Calculated properties

* tetragonal FeS: r²SCAN+rVV10 pressure derivative of the band gap -61.5 meV/GPa, calculated derivative of the band gap with respect to ln V 1.62 eV, calculated hydrostatic deformation potential of the lowest direct gap (dE/d ln V) 1.39 eV, logarithmic volume derivative of the magnetic moment 0.21, B 26.4 GPa; vs measured: FeS (P-62c): bulk modulus = 73 GPa (300 K, compression data)
* Ti3GaC in Cmcm: r2SCAN ρλ along the worst axis 28.9 ×10⁻¹⁶ Ω m²
* Na$_{7}$Ta(SO$_{4}$)$_{6}$ in R-3: r2SCAN V$_{zz}$(Ta) -3.57 ×10²¹ V/m², asymmetry parameter of the electric field gradient at Ta 0.00, absolute value of eQV_zz/h at the tantalum nucleus 273 MHz, Ta NQR frequency ν$_{NQR}$ (highest line) 58.6 MHz, V$_{zz}$(S) 6.06 ×10²¹ V/m², asymmetry parameter of the electric field gradient at S 0.13
* BaLaSe$_{2}$ in R-3m: r²SCAN+rVV10 V$_{zz}$(Ba) -3.57 ×10²¹ V/m², asymmetry parameter of the electric field gradient at Ba 0.00, absolute value of eQV_zz/h at the barium nucleus 20.4 MHz, Ba NQR frequency ν$_{NQR}$ (highest line) 10.2 MHz, V$_{zz}$(La) 1.69 ×10²¹ V/m², asymmetry parameter of the electric field gradient at La 0.00
* FrBi(SeO4)2 in R-3: HSE06 calculated E$_{gap}$ 4.78 eV
* CsRbNiCl4 in P21/m: r²SCAN+U+rVV10 shifted to the HSE06 gap refractive index n at 36° from [100] (λ = 589 nm) 1.68, b-axis refractive index at 589 nm 1.68, index of refraction at 589 nm for light polarized 51° from the c-axis 1.72
* Sc$_{2}$Co$_{3}$Ir in P6$_{3}$/mmc: r2SCAN maximum local spin magnetic moment μ$_{spin}$ within a sphere 1.61 μB
* AgPdAsO6 in P-31c: r2SCAN electron effective mass in the ab plane 1.9 m0, electron effective mass along c 1.8 m0